[DFT-r2SCAN] CGeSi₂ (No. 25), ε_[010] = -2.25%, uniaxial: N(E) within ~0.2 eV of EF = 0.053 states/eV per atom, uniaxial stress (tension positive) = -4.835 GPa
[DFT (LDA)] AuHf₂Nb (No. 123): N(E) within ~0.2 eV of EF = 0.940 states/eV per atom, Fermi velocity averaged over the Fermi surface = 4.130 10⁵ m/s
[mBEEF] ordered PbGe₀.₂₅Sn₀.₇₅ (No. 35): N(E) within ~0.2 eV of EF = 0.186 states/eV per atom
[DFT-r2SCAN] FeTi₃ (No. 71): N(E) within ~0.2 eV of EF = 0.969 states/eV per atom, Fermi velocity averaged over the Fermi surface = 2.388 10⁵ m/s
[DFT-HSE06] Ir₂Si₃ (No. 164): N(E) within ~0.2 eV of EF = 0.182 states/eV per atom, polycrystalline shear modulus in the Voigt-Reuss-Hill approximation = 61.32 GPa, modulus of elasticity (Hill average) = 169.0 GPa, C11 = 306.7 GPa, C12 = 216.4 GPa, C13 = 178.3 GPa
[DFT-HSE06] PtTe₅ (No. 65), at a pressure of 1.5 GPa: N(E) within ~0.2 eV of EF = 0.240 states/eV per atom
[optB88-vdW] Co₃CrIr₃V (No. 187) (remark: doubtful): N(E) within ~0.2 eV of EF = 0.853 states/eV per atom, electron spin polarization in an energy window around EF = -7.15 %, maximum local spin moment = 1.301 Bohr magnetons
[PBEsol+SOC] Ti2Se3 (R-3c): N(E) within ~0.2 eV of EF = 0.795 states/eV per atom
[DFT-PBEsol] NiMoO3 (R-3), +1% biaxial strain in the (0001) plane: N(E) within ~0.2 eV of EF = 0.397 states/eV per atom, electron spin polarization in an energy window around EF = 26.37 %, maximum local spin moment = 1.089 Bohr magnetons, elastic strain energy = 1.815 meV/atom, ⟨σ∥⟩ (tension positive) = 2.833 GPa
[PBEsol+SOC] Nb₂Si₆W (No. 21): N(E) within ~0.2 eV of EF = 0.306 states/eV per atom
[OFR2] NbSi₂Ti (No. 71): N(E) within ~0.2 eV of EF = 0.456 states/eV per atom, Fermi velocity averaged over the Fermi surface = 5.555 10⁵ m/s
[DFT-r2SCAN] AgPd (No. 59): N(E) within ~0.2 eV of EF = 0.536 states/eV per atom, polycrystalline shear modulus in the Voigt-Reuss-Hill approximation = 43.74 GPa, modulus of elasticity (Hill average) = 118.9 GPa, isotropic Poisson ratio (VRH) = 0.359, longitudinal sound speed in the polycrystalline material = 4.240 km s⁻¹, aggregate shear-wave velocity VS = 1.988 km s⁻¹
[DFT (LDA)] HfSbTi (No. 129): N(E) within ~0.2 eV of EF = 0.574 states/eV per atom
[DFT (LDA)] NbNi₂TiZn₂ (No. 164): N(E) within ~0.2 eV of EF = 0.445 states/eV per atom
[optPBE-vdW] As₂BaCrNi (No. 119), at a pressure of 12 GPa: N(E) within ~0.2 eV of EF = 0.487 states/eV per atom, electron spin polarization in an energy window around EF = 36.22 %, maximum local spin moment = 2.039 Bohr magnetons
[DFT-PBEsol] Ba₂LiNTe (No. 123): N(E) within ~0.2 eV of EF = 0.243 states/eV per atom, polycrystalline shear modulus in the Voigt-Reuss-Hill approximation = 28.16 GPa, modulus of elasticity (Hill average) = 69.60 GPa, C11 = 87.91 GPa, C12 = 28.11 GPa, C13 = 25.51 GPa
[DFT-r2SCAN] La2Au3Si (Pmm2): N(E) within ~0.2 eV of EF = 0.604 states/eV per atom, Drude plasma energy ħω_p averaged over directions = 3.463 eV, mean ρ0 × λ over crystal directions = 18.96 10⁻¹⁶ Ω m²
[DFT-PBEsol] C₃Si₂W (No. 44), +1.5% [001] uniaxial strain, lateral dimensions fixed: N(E) within ~0.2 eV of EF = 0.483 states/eV per atom, elastic strain energy = 2.635 meV/atom, uniaxial stress (tension positive) = 5.035 GPa
[DFT-r2SCAN] Au₂RhSc (No. 123), ε_[110] = +3%, uniaxial: N(E) within ~0.2 eV of EF = 0.125 states/eV per atom, elastic strain energy = 4.248 meV/atom, uniaxial stress (tension positive) = 2.989 GPa
[DFT-r2SCAN] As₄BGaSb₂ (No. 156), keeping the GaAl₂BAs₄ lattice: N(E) within ~0.2 eV of EF = 0.420 states/eV per atom
[DFT-PBEsol] Ta4CoSi (I422), +1.6% uniaxial strain along [110]: N(E) within ~0.2 eV of EF = 0.908 states/eV per atom, elastic strain energy = 3.762 meV/atom, uniaxial stress (tension positive) = 4.731 GPa
[DFT-r2SCAN] C₃Mo₂Ti₂ (No. 139): N(E) within ~0.2 eV of EF = 0.522 states/eV per atom
[DFT-HSE06] In₂TiZn (No. 123): N(E) within ~0.2 eV of EF = 0.271 states/eV per atom, isotropic Poisson ratio (VRH) = 0.260, longitudinal sound speed in the polycrystalline material = 4.635 km s⁻¹, aggregate shear-wave velocity VS = 2.642 km s⁻¹, Debye temperature (elastic) = 329.7 K
[DFT-PBEsol] delta-Al₃Pd₂, at a pressure of 4.5 GPa: N(E) within ~0.2 eV of EF = 0.228 states/eV per atom
[DFT-HSE06] A15 AuZr₃: N(E) within ~0.2 eV of EF = 0.734 states/eV per atom
[DFT-HSE06] CGeSi₃Sn₅ (No. 8), -4.5% biaxial (001) strain at constant perpendicular cell length: N(E) within ~0.2 eV of EF = 0.041 states/eV per atom, elastic strain energy = 56.83 meV/atom, ⟨σ∥⟩ (tension positive) = -9.005 GPa
[DFT-r2SCAN] OTi₂Zr (No. 65): N(E) within ~0.2 eV of EF = 0.567 states/eV per atom, Fermi velocity averaged over the Fermi surface = 3.146 10⁵ m/s
[WC] Cu₃Ge (No. 221): N(E) within ~0.2 eV of EF = 0.314 states/eV per atom, Fermi velocity averaged over the Fermi surface = 9.942 10⁵ m/s
[rVV10] Co₄MgY (No. 216): N(E) within ~0.2 eV of EF = 1.276 states/eV per atom, electron spin polarization in an energy window around EF = -73.12 %, maximum local spin moment = 1.300 Bohr magnetons [observed: ordered moment 1 μB (for Co, spontaneous magnetization per Co atom)]
[r2SCAN+D3(BJ)] AlBaCu₂ (No. 166), ε_[0001] = +2.25%, uniaxial: N(E) within ~0.2 eV of EF = 0.468 states/eV per atom, Fermi velocity averaged over the Fermi surface = 6.221 10⁵ m/s
[N12] CGaZr₂ (No. 160): N(E) within ~0.2 eV of EF = 0.359 states/eV per atom, Fermi velocity averaged over the Fermi surface = 4.745 10⁵ m/s, Drude plasma energy ħω_p averaged over directions = 3.918 eV, in-plane Drude plasma frequency = 4.609 eV, ħω_p,c = 1.889 eV, mean ρ0 × λ over crystal directions = 18.31 10⁻¹⁶ Ω m²
[WC] AgMoZr₂ (No. 123): N(E) within ~0.2 eV of EF = 0.875 states/eV per atom, Fermi velocity averaged over the Fermi surface = 3.715 10⁵ m/s